{"compound": "KNaLiAu3P2", "space_group": "R3m", "method": "r²SCAN", "remark": "doubtful", "reflectivity at 589 nm [%]": 33.48, "imaginary part of the refractive index at 589 nm": 1.699}
{"compound": "Cu3Au-type Pt₃Sn", "method": "WC", "cell volume per atom [A^3/atom]": 16.3, "expt.": "volume = 16.00 Å³/atom (diffraction)"}
{"compound": "monoclinic RuBC", "space_group": "P2₁/m, No. 11", "method": "r²SCAN", "cell volume per atom [A^3/atom]": 8.9}
{"compound": "trigonal InGa₅AsSb₅", "space_group": "P3m1, No. 156", "system": "+1.2% axial strain in the [0001] direction", "method": "r²SCAN-L", "strain energy [meV per atom]": -0.243, "applied uniaxial stress (σ > 0 for tension) [GPa]": 1.011}